When TlI in Fm-3m is calculated with PBEsol, the hole eff. mass (directional harmonic avg.) is 0.305 mₑ.
We ran PBEsol on K2GeF6 in P-3m1 (-1.5% uniaxial strain along [0001]) and found that its electron effective mass m* is 0.67 mₑ.
We ran PBEsol on Li2TaNbO6 in C2/m and found that its formation energy per atom is -2.68 eV/atom.
When Y2AlSi2 in Immm (+1.5% uniaxial strain along [010]) is calculated with r²SCAN, the a is 4.059 Å, the lattice parameter b is 5.784 Å, the c lattice constant is 8.722 Å, the mass density is 4.233 g/cm^3, the average nearest-neighbor distance is 2.695 Å and the minimum first-shell distance around Al is 2.635 Å. Experimentally, Y2AlSi2 (Immm) has a = 4.05, b = 5.748, c = 8.663 Å (single crystal, single-crystal X-ray diffraction, on the paper's own axes).